## Na₃Tl₃CoO₄ (P6₃mc)
PBE+U results
total magnetic moment per atom: 0.3 μ_B/atom

## DyPtBi (F-43m), +0.5% biaxial strain in the (001) plane
GGA-PBE results
remark: doubtful: the cells may be in different spin or electronic states, so their differences needn't come from the stated change
total magnetic moment per atom: 1.6 μ_B/atom

## CdCr₃Ni₈O₁₆ (P-4m2)
r²SCAN results
total magnetic moment per atom: 0.7 μ_B/atom

## Sr2NiTeO6 (I4/m), +1% uniaxial strain along [001]
HSE results
remark: not the ground state
total magnetic moment per atom: 0.2 μ_B/atom

## IrNi₃ (R-3m)
GGA-PBEsol results
total magnetic moment per atom: 0.6 μ_B/atom

## BiMn₂PO₆ (R3m)
GGA-PBE results
total magnetic moment per atom: 0.8 μ_B/atom

## CoCu₃ (R-3m), -3% (11-20) biaxial strain
vdW-DF2 results
total magnetic moment per atom: 0.4 μ_B/atom

## VPtTe₄ (P2/m)
PBE+D3(BJ) results
total magnetic moment per atom: 0.3 μ_B/atom

## V₄SSe₇ (P3m1), lattice parameters set to Nb₄SSe₇ values
DFT-LDA results
total magnetic moment per atom: 0.2 μ_B/atom

## MnFe₃ (P4/mmm)
GGA-PBE results
total magnetic moment per atom: 1.9 μ_B/atom

## CuGe₂SnO₅ (P3m1), (0001) biaxial strain, ε_∥ = +1.5%, ε_⊥ = 0
rev-vdW-DF2 results
total magnetic moment per atom: 0.0 μ_B/atom

## Nb₂TiVO₈ (Cm), -1.6% (001) biaxial strain
HSE results
total magnetic moment per atom: 0.2 μ_B/atom

## VSnS₄ (P2/m)
r²SCAN+rVV10 results
total magnetic moment per atom: 0.2 μ_B/atom

## CoPdO2 (R-3m), on the lattice of CoNiO2
GGA-PBEsol results
total magnetic moment per atom: 0.2 μ_B/atom

## BaCo₂CO (Fmmm)
GGA-PBE results
total magnetic moment per atom: 0.0 μ_B/atom

## CrMoO6 (P4/mmm)
PW91+U results
total magnetic moment per atom: 0.0 μ_B/atom

## CuGaO2 (P-6m2)
r²SCAN results
total magnetic moment per atom: 0.0 μ_B/atom

## MnB₂ (manganese diboride) (P6/mmm)
AM05 results
total magnetic moment per atom: 0.0 μ_B/atom
experiment: saturation moment per atom = 0.0833 μB (AlB2 type, bulk magnetic measurements)

## AuFeSe₂ (R3m)
SCAN results
total magnetic moment per atom: 1.0 μ_B/atom

## tetragonal dimanganese antimonide (P4/nmm)
GGA-PBE results
total magnetic moment per atom: 0.0 μ_B/atom
experiment: saturation moment per atom = 0.553 μB (polycrystal, SQUID magnetometry)

## Cs₂AuMnCl₆ (P-3m1)
GGA-PBEsol results
total magnetic moment per atom: 0.4 μ_B/atom

## CuZnCl₄ (P-4m2), (001) biaxial strain, ε_∥ = -2.25%, ε_⊥ = 0
PBE+D3 results
total magnetic moment per atom: 0.2 μ_B/atom

## CrSb (chromium monoantimonide) (P6₃/mmc), lattice parameters set to TiSb values
GGA-PBEsol results
total magnetic moment per atom: 1.5 μ_B/atom

## V₂Se₃Te, nanosheet, under an in-plane biaxial strain of +1.2%
GGA-PBE results
total magnetic moment per atom: 0.3 μ_B/atom

## NiIBr, nanosheet, under an in-plane biaxial strain of +1%
r²SCAN results
total magnetic moment per atom: 0.7 μ_B/atom

## Heusler MnCo2Si (Fm-3m), on the lattice of MnCo2Ge
GGA-PBE results
total magnetic moment per atom: 1.2 μ_B/atom
experiment: unstrained MnCo2Si (full-Heusler, Fm-3m): saturation moment per atom = 1.27 μB (bulk)

## AuMn2TiO4 (Pmmm)
GGA-PBE results
total magnetic moment per atom: 1.2 μ_B/atom

## CuCrO2 (C2/m), at 5 GPa
GGA-PBEsol results
total magnetic moment per atom: 0.0 μ_B/atom

## BaYCuCoO₅ (P4mm), uniaxial strain ∥ [100]: +2%
GGA-PBEsol results
remark: doubtful
total magnetic moment per atom: 0.0 μ_B/atom

## beta-cobalt metal
DFT-LDA results
total magnetic moment per atom: 1.5 μ_B/atom
experiment: saturation moment per atom = 1.7 μB (fcc, bulk phase value)

## cubic potassium trifluoromanganate
LDA+U results
total magnetic moment per atom: 0.0 μ_B/atom

## CoCu (P-6m2)
r²SCAN results
total magnetic moment per atom: 0.9 μ_B/atom